First-principles data

| Crystal | Symmetry | Case | Functional | Remark | Result | experiment |
|---|---|---|---|---|---|---|
| B1 Ir1 O3 | R-3c | - | PET-OMat-S (machine-learned potential) | - | volume 9 Å³/atom | - |
| MnFe3Si4 | R3 | +1.6% biaxial strain in the (0001) plane, other dimensions held | PBEsol+DMFT | - | computed band gap 0.0 eV | - |
| Al1 Nb6 Sn1 | Pm-3 | - | optB86b-vdW | - | density of states within about 0.2 eV of the Fermi level 1.431 states/eV per atom | - |
| S2 Se2 V1 Zr1 | P-3m1 | at 2 GPa | revTPSS | - | largest spin moment on one atom 1.141 μB | - |
| FeCoPBr | Pmm2 | - | r2SCAN+rVV10 | - | volume 17 Å³/atom | - |
| Ag3 Cu4 Hf4 Pd1 | Pmm2 | - | r²SCAN | - | computed band gap 0.0 eV | - |
| Sc5HfN6 | C2/m | -1% uniaxial strain along [100] | PET-OMAD-S (machine-learned potential) | - | energy relative to the unstrained cell 1.388 meV/atom; uniaxial stress, positive in tension -4.014 GPa | - |
| Al2 Nb1 W5 | Cmmm | - | PET-MAD-S 1.6 (machine-learned potential) | - | shear modulus (Hill average) 80.19 GPa; Young's modulus (Hill average) 214.2 GPa; Poisson's ratio (Hill average) 0.335; longitudinal speed of sound in a polycrystal 4.803 km/s; transverse speed of sound in a polycrystal 2.390 km/s; elastic Debye temperature 318.4 K | - |
| Cu1 Ru4 Ta3 | Pmmm | - | GGA-PBEsol | - | formation energy -0.3 eV/atom | - |
| Au1 Rb1 Se1 | Cmcm | +2% biaxial strain in the (001) plane | HSE | - | computed band gap 2.7 eV | - |
| Ir4Ru5Ni | P4/mmm | - | SevenNet-0 (machine-learned potential) | - | lowest optical phonon at the zone centre (negative if imaginary) -70.30 cm⁻¹ | - |
| Ag2 Se3 Sn1 | Cmc21 | - | GGA-PBEsol | doubtful: the gap is so narrow that the bands may be crossed or inverted | computed smallest direct gap 0.025 eV | - |
| C3 N1 Zr6 | C2 | - | r2SCAN+SOC | - | density of states within about 0.2 eV of the Fermi level 0.438 states/eV per atom | - |
| Pd10CdGaAs2 | Pmmm | +1% biaxial strain in the (100) plane, other dimensions held | r²SCAN | - | density of states within about 0.4 eV of the Fermi level 0.301 states/eV per atom; energy relative to the unstrained cell 3.265 meV/atom; mean in-plane stress, positive in tension 3.293 GPa | - |
| cubic strontium chloride | - | - | LDA | - | volume 26 Å³/atom | volume 28.30 Å³/atom (diffraction) |
| La3 Nb1 O7 | Pnma | +1.2% biaxial strain in the (100) plane | r²SCAN | - | longest distance from O to its first shell of neighbours 2.473 Å; strain normal to the (100) plane -0.854 % | - |
| Cr1 Fe4 V5 | P4/mmm | - | PET-OMat-S (machine-learned potential) | - | shear modulus (Hill average) 69.95 GPa; Young's modulus (Hill average) 188.3 GPa; elastic constant C11 289.9 GPa; elastic constant C12 165.8 GPa; elastic constant C13 157.0 GPa; elastic constant C33 297.1 GPa | - |
| Al1 Co4 Ti5 | P4/mmm | - | PET-OMat-S (machine-learned potential) | - | elastic constant C44 61.86 GPa; Poisson's ratio (Hill average) 0.340; longitudinal speed of sound in a polycrystal 5.908 km/s; transverse speed of sound in a polycrystal 2.911 km/s; elastic Debye temperature 405.1 K | - |
| Pb2FeTaO6 | Pmm2 | -1% uniaxial strain along [001] | LAK | not the ground state | largest spin moment on one atom 4.171 μB | unstrained Pb2FeTaO6 (alloy, R3m): ordered moment 3.08 μB (for Fe, 10 K, neutron powder diffraction) |
| sodium bismuth titanate (NaBiTi2O6) | C2/c | - | MACE-MPA-0 (machine-learned potential) | - | bulk modulus 51 GPa | - |
| V4TiC5 | R-3m | +1% biaxial strain in the (0001) plane | r2SCAN+D3(BJ) | - | volume 9 Å³/atom | - |
| Al1 Co5 Ir1 Mo1 | Amm2 | - | rSCAN | doubtful: it includes the strain energy of another functional's geometry | formation energy 0.0 eV/atom | - |
| Hg1 S4 Zn3 | P3m1 | -1% biaxial strain in the (0001) plane | GGA-PBEsol | doubtful | mean electronic relative permittivity 7.061; long-wavelength refractive index (mean over directions) 2.657 | - |
| Ag1 As1 C2 Mn4 | P-6m2 | - | HISS | doubtful | volume 14 Å³/atom | - |
| Ba3Al2In4 | C2/m | - | HSE | - | computed band gap 0.0 eV | - |
| thiourea (CH4N2S) | Pnma | - | HSE06+D3 | - | computed band gap 4.6 eV | - |
| Fe6 Ir1 W1 | P4/mmm | - | GGA-PBEsol | - | density of states within about 0.2 eV of the Fermi level 0.973 states/eV per atom; spin polarisation near the Fermi level -10.78 %; largest spin moment on one atom 2.575 μB; orbital moment of the most magnetic element 0.069 μB | - |
| Co2PdNi9 | P4/mmm | - | EAM (force field) | - | shear modulus (Hill average) 73.00 GPa; Young's modulus (Hill average) 192.2 GPa; elastic constant C11 232.3 GPa; elastic constant C12 148.5 GPa; elastic constant C13 146.9 GPa; elastic constant C33 221.1 GPa | - |
| Al1 In1 Ir2 Mg2 Ti2 | P-4m2 | +1% biaxial strain in the (001) plane, other dimensions held | HSE | - | onset of strong absorption (10 per μm) 1.909 eV; reflectance at 589 nm 50.56 %; refractive index at 589 nm 5.687; extinction coefficient at 589 nm 1.139; refractive index at 193 nm 1.766; extinction coefficient at 193 nm 2.793 | - |
| Al2 B1 N2 P1 | P3m1 | - | r²SCAN | - | density of states within about 0.4 eV of the Fermi level 0.121 states/eV per atom | - |
| C4H8N10S8 | P-1 | - | DD-PBE0 | - | computed band gap 2.2 eV | - |
| La1 Na2 S1 Sb1 Te3 | Pm | - | r²SCAN | - | lattice constant a 7.799 Å; lattice constant b 4.384 Å; lattice constant c 7.878 Å; density 4.750 g/cm³; mean distance to the nearest neighbour 2.934 Å; β of the conventional cell 110.5 ° | - |